We ran DFT-PBEsol on the Sc-Ru-In compound ScRuIn<sub>5</sub> (P4/mmm) and found that its lowest optical phonon at the zone centre (negative if imaginary) is 76.81 cm⁻¹.

We ran DFT-PBEsol on Ag<sub>2</sub>LaYS<sub>4</sub> (silver lanthanum yttrium sulfide) (I-4m2) and found that its hole mass (harmonic mean over directions) is 0.405 m_e.

We ran DFT-r2SCAN on Li<sub>2</sub>ScMnSe<sub>4</sub> (lithium scandium manganese selenide) (P2/m) and found that its formation energy is -1.42 eV per atom.

When Ge4 S1 Se6 Te1 (P3m1) is calculated with r2SCAN+D3(BJ), the bulk modulus is 33 GPa.

When triniobium aluminide (P4/mmm) is calculated with r2SCAN-L, the volume is 17.5 Å³ per atom.

When the Mn-Pt-Cu compound Mn<sub>3</sub>Pt<sub>4</sub>Cu (P4/mmm) is calculated with HSE03 (remark: not the ground state; doubtful: it relaxed to a cell whose proportions differ from the given one's by over 8%), the volume is 14.9 Å³ per atom.

We ran DFT-PBEsol on the Ti-Ru-Fe-Al compound TiRuFeAl (F-43m) and found that its bulk modulus is 208 GPa.

We ran DFT-PBEsol on Mo3Au5 (Pmm2) and found that its volume is 16.4 Å³ per atom.

We ran MACE-MPA-0 (machine-learned potential) on Pd<sub>3</sub>Si (palladium silicide) (Pm-3m) and found that its shear modulus (Hill average) is 72.62 GPa, its Young's modulus (Hill average) is 192.7 GPa, its elastic constant C11 is 253.7 GPa, its elastic constant C12 is 151.3 GPa, its elastic constant C44 is 91.80 GPa and its Poisson's ratio (Hill average) is 0.327.

When Ba1 F1 Li1 Te1 (P4/nmm) is calculated with DFT-PBEsol, the volume is 24.0 Å³ per atom.

When TaFe6Al (P4/mmm) is calculated with DFT-PBEsol, the formation energy is -0.12 eV per atom.

In the lab, V9O17 (P-1) shows a = 5.422, b = 7.014, c = 14.525 Å (single crystal, single-crystal X-ray diffraction, on the paper's own axes). When V<sub>9</sub>O<sub>17</sub> (vanadium oxide) (P-1) (-0.75% (001) biaxial strain) is calculated with DFT-r2SCAN, the lattice constant a is 5.366 Å, the lattice constant b is 6.941 Å, the lattice constant c is 14.60 Å, the density is 4.765 g/cm³ and the strain normal to the (001) plane is 0.608 %.

When In2S (C2/m) is calculated with DFT-PBEsol, the mean distance from the S site to its 5 nearest neighbours is 2.738 Å.

We ran DFT-PBEsol on MgTcF<sub>6</sub> (magnesium technetium fluoride) (R-3) (remark: doubtful: the average over energy may be far from the value at the Fermi level itself, and can even change the other way) and found that its density of states within about 0.2 eV of the Fermi level is 1.915 states/eV per atom.

We ran SevenNet-0+D3(BJ) (machine-learned potential) on Hf3ZrO8 (P-1) and found that its formation energy is -3.51 eV per atom.

When the Zr-Co-Al compound ZrCo<sub>5</sub>Al<sub>2</sub> (R-3m) (fixed VCo<sub>5</sub>Al<sub>2</sub> cell) is calculated with DFT-PBEsol (remark: doubtful), the computed band gap is 0.00 eV.

When TiMo8 (I4/mmm) is calculated with DFT-r2SCAN, the volume is 15.6 Å³ per atom.

We ran DFT-PBEsol on Mg4CdZnS6 (P2/m) and found that its formation energy is -1.17 eV per atom.

When Sr4Al6O12Te (I-43m) is calculated with mBJ (remark: doubtful), the hole mass (harmonic mean over directions) is 7.180 m_e.

We ran DFT-r2SCAN on TaCo2Ni (I-4m2) and found that its volume is 12.1 Å³ per atom.

We ran HLE17 on Li3YSb2 (P-3m1) (remark: doubtful: the gap is so narrow that the bands may be crossed or inverted) and found that its computed smallest direct gap is 1.104 eV.

When Al1 La1 O6 Sc1 Y1 (R3) is calculated with DFT (LDA), the volume is 11.9 Å³ per atom.

When C<sub>4</sub>H<sub>8</sub>N<sub>10</sub>O<sub>8</sub> (P-1) (pressurized to 1.5 GPa) is calculated with DFT (LDA), the hole mass (harmonic mean over directions) is 2.944 m_e.

We ran PET-OMat-S (machine-learned potential) on Nd2MnRePb2 (P-4m2) and found that its bulk modulus is 68 GPa.